At the r²SCAN level, AlB2-type ZrB2 shows a formation energy per atom of -1.07 eV atom⁻¹. In the lab, ZrB2 (P6/mmm) shows a formation enthalpy of -323 kJ/mol, or -1.116 eV/atom (298 K, oxygen bomb calorimetry).
At the r2SCAN+rVV10 level, YScSb in P4/nmm, No. 129 shows a formation energy per atom of -1.03 eV atom⁻¹.